Computed values

With PBE, we obtain for Co1 La1 Mn1 [#74] a mean atomic volume of 17 Å3/atom. With PBE+D3, we obtain for HgTe [F-43m] a mean atomic volume of 36 Å3/atom. Experiment gives it a volume of 34.01 Å³/atom (diffraction). Calculations on K1 Mg1 P1 [#129] (-3% biaxial strain in the (110) plane) with PBE yield a mean atomic volume of 25 Å3/atom. Calculations on Co1 Mn2 Ni1 Sb2 [#160] (at 6 GPa) with PBEsol yield a mean atomic volume of 15 Å3/atom. Calculations on LuScTa2Se8 [Cm] (+3% biaxial strain in the (010) plane) with PBE yield a mean atomic volume of 29 Å3/atom. With PBE, we obtain for Co1 Ru1 [#221] a mean atomic volume of 13 Å3/atom. Calculations on zinc-blende SiGe [#216] (-1.5% biaxial strain in the (001) plane) with GFN1-xTB (tight binding) yield a mean atomic volume of 23 Å3/atom. Calculations on Hf1 Se4 Zr1 [#164] (+1.5% biaxial strain in the (0001) plane) with PET-OMat-S+D3(BJ) (machine-learned potential) yield a mean atomic volume of 25 Å3/atom. With vdW-DF-C09, we obtain for elpasolite CLLC a mean atomic volume of 30 Å3/atom. Calculations on silica (SiO2) [#152] (+3.6% biaxial strain in the (0001) plane) with rigid-ion Morse (force field) yield a mean atomic volume of 14 Å3/atom. When unstrained SiO2 (P3221) is measured, the volume is 12.58 Å³/atom (298 K, diffraction). With PBE+D3(BJ), we obtain for Ag1 Au1 H5 Li3 [#44] a mean atomic volume of 9 Å3/atom. With PBEsol, we obtain for Ag1 Au2 Ge1 [#187] (remark: doubtful) a mean atomic volume of 19 Å3/atom. With PBEsol, we obtain for Ba1 Ni1 S2 [#129] (-1% uniaxial strain along [110]) a mean atomic volume of 20 Å3/atom. Measurements on unstrained Ba1 Ni1 S2 (P4/nmm) find a volume of 21.82 Å³/atom (diffraction). Calculations on TaNbO5 [Cmcm] (at 8 GPa) with rSCAN yield a mean atomic volume of 16 Å3/atom. With PET-OMAD-S+D3(BJ) (machine-learned potential), we obtain for GeSi7C8 [P3m1] (+2% uniaxial strain along [0001]) a mean atomic volume of 11 Å3/atom. With PET-OMat-S (machine-learned potential), we obtain for Ge1 Na2 Pb1 S4 [#12] a mean atomic volume of 22 Å3/atom. Calculations on Co3 La2 [#64] (+1% biaxial strain in the (001) plane) with MACE-MPA-0 (machine-learned potential) yield a mean atomic volume of 19 Å3/atom. Measurements on unstrained Co3 La2 (Cmce) find a volume of 19.59 Å³/atom (diffraction). With PET-OMAD-S (machine-learned potential), we obtain for Ge2 N8 Si3 Sn1 [#5] a mean atomic volume of 11 Å3/atom. With PBEsol, we obtain for Fe1 S1 Se1 [#31] (-2.4% biaxial strain in the (100) plane) a mean atomic volume of 14 Å3/atom. Calculations on Al5 As6 Ga1 [#25] (+1% uniaxial strain along [010]) with PBEsol yield a mean atomic volume of 23 Å3/atom. Calculations on Ir1 Ru4 [#8] (+3% uniaxial strain along [010]) with MACE-MPA-0 (machine-learned potential) yield a mean atomic volume of 14 Å3/atom. With SevenNet-0+D3(BJ) (machine-learned potential), we obtain for Ga2TeSe [P-6m2] (-2.4% uniaxial strain along [11-20]) a mean atomic volume of 27 Å3/atom. Calculations on As2 Nb3 P2 Ta1 [#8] (+0.8% uniaxial strain along [100]) with PBE yield a mean atomic volume of 17 Å3/atom. With PET-MAD-S 1.6+D3(BJ) (machine-learned potential), we obtain for InAlAsBi [Pmm2] (-3% biaxial strain in the (100) plane) a mean atomic volume of 28 Å3/atom. With r²SCAN, we obtain for AlYO3 [P3m1] a mean atomic volume of 12 Å3/atom. Experiment gives AlYO3 (P63/mmc) a volume of 12.34 Å³/atom (diffraction). With LDA, we obtain for Al3 Mo5 [#140] a mean atomic volume of 15 Å3/atom. Calculations on F3 Hf2 N3 Pb2 [#47] with r²SCAN yield a mean atomic volume of 15 Å3/atom. Calculations on Cu2FeGeS4 [I-42m] with SevenNet-0 (machine-learned potential) (remark: not the ground state) yield a mean atomic volume of 19 Å3/atom. Measurements on it find a volume of 18.63 Å³/atom (diffraction). With PBE, we obtain for Al5 Ta3 [#47] a mean atomic volume of 16 Å3/atom. With rigid-ion Morse (force field), we obtain for Mg1 O3 Zn2 [#186] (+1% biaxial strain in the (10-10) plane) a mean atomic volume of 12 Å3/atom. Calculations on Ge1 Mn2 Ni4 Zn1 [#12] (-1.2% uniaxial strain along [001]) with MACE-MPA-0 (machine-learned potential) yield a mean atomic volume of 12 Å3/atom. With PBE+D3(BJ), we obtain for S3 Se3 Sn2 Ti1 [#156] (-1.6% uniaxial strain along [1-100]) a mean atomic volume of 22 Å3/atom.